Simulation summary

Mg3Zn4S2Se5 (R3m) / PBE+D3 / calculated band gap: 1.39 eV
ordered In0.5Ga0.5S (R3m) / GW (G0W0@PBE) / calculated band gap: 1.87 eV
antiperovskite Mn3PdN (Pm-3m) / PBE (remark: not the ground state) / calculated band gap: 0.00 eV
orthorhombic FeSe (Cmme), +0.75% biaxial strain parallel to (001) / r2SCAN+rVV10 / calculated band gap: 0.19 eV
WTa3O8 (Cmmm), +3% biaxial strain parallel to (001) / revPBE / calculated band gap: 0.00 eV
ordered InSe0.75S0.25 (P3m1), (0001) biaxial strain, ε∥ = +2%, ε⊥ = 0 / PBE+D3(BJ) / calculated band gap: 0.19 eV
scrutinyite-type SnO2, -1% biaxial strain parallel to (010) / LDA / calculated band gap: 1.12 eV [experiment: SnO2 (Pbcn): band gap 3.74 eV (film, optical transmission)]
Li2BiSbS4 (Pmma), under 0.5 GPa / r2SCAN+rVV10 / calculated band gap: 0.00 eV
Sc2LuAlO6 (R3), in the Sc2BiAlO6 lattice / HSE06 / calculated band gap: 6.15 eV
Cu4In3ScO8 (C2/m), on the lattice of Cu4In3AlO8 / PBEsol / calculated band gap: 0.85 eV
MnMoC2 (P63/mmc), at 3 GPa / PBEsol / calculated band gap: 0.00 eV
Li2CaGeO4 (I-42m), -1.5% biaxial strain parallel to (001) / PW91 / calculated band gap: 4.23 eV
dolomite-type SrB2SnO6 / HSEsol / calculated band gap: 5.26 eV
BaSe (Fm-3m), in the BaS lattice / HSE06@PBE / calculated band gap: 2.58 eV [experiment: unstrained BaSe (NaCl type, Fm-3m): band gap 3.42 eV (single crystal, 2 K, indirect, X conduction band to Γ valence band)]
WMo3SeTe7, two-dimensional structure, +1% equibiaxial in-plane strain / PBE / calculated band gap: 0.00 eV
CaMgC2O6 (R-3), in the CaCdC2O6 lattice / PBE0@PBE / calculated band gap: 7.89 eV
SnMgO2, two-dimensional structure / LDA (remark: doubtful: it relaxed to a cell whose proportions differ from the given one's by over 8%) / calculated band gap: 2.03 eV
GeSi3O8 (Cmmm) / GW (G0W0@PBEsol) / calculated band gap: 6.22 eV
SrSn3O4 (Cm) / HSE06@PBE / calculated band gap: 1.41 eV
GeSi2O6 (C222), (100) biaxial strain, ε∥ = +3.6%, ε⊥ = 0 / LDA / calculated band gap: 3.98 eV
TiSn3O8 (I-42m) / B3LYP / calculated band gap: 3.41 eV
ordered Sn0.75Ge0.25O2 (I-42m) / WC / calculated band gap: 0.84 eV
TaWSe4, two-dimensional structure, in the TaWS4 lattice / LDA / calculated band gap: 0.00 eV
Sb8Te9 (R-3m) / r2SCAN+rVV10 / calculated band gap: 0.00 eV
NbP (I41md), (001) biaxial strain, ε∥ = +1%, ε⊥ = 0 / PBE / calculated band gap: 0.00 eV [experiment: unstrained NbP (I41md): band gap 0 eV (a metal, no gap)]
ScPO4 (I-4), +1.6% biaxial strain parallel to (001) / PBEsol / calculated band gap: 4.99 eV [experiment: unstrained ScPO4 (I41/amd): optical gap 7.5 eV (powder, exciton peak in VUV luminescence excitation spectrum)]
sinoite (Si2N2O) / r2SCAN / calculated band gap: 5.41 eV
MgZn2O3 (Cm), +2.4% uniaxial deformation along [100], cell otherwise fixed / PBE / calculated band gap: 1.43 eV [experiment: MgZn2O3 (alloy, P63mc): band gap 3.99 eV (film, optical transmission)]
ordered ZnSe0.5Te0.5 (R3m) / HSE06@PBE / calculated band gap: 1.36 eV [experiment: ZnSe0.5Te0.5 (alloy, F-43m): band gap 2.3 eV]
Ti2SnO6 (C2) / GW (G0W0@PBE) / calculated band gap: 5.65 eV
CuP2 (P21/c) / HSE06 / calculated band gap: 1.52 eV [experiment: band gap 1.51 eV (optical absorption edge at room temperature)]
red HgI2 / PBEsol0 / calculated band gap: 2.57 eV [experiment: band gap 2.13 eV (300 K)]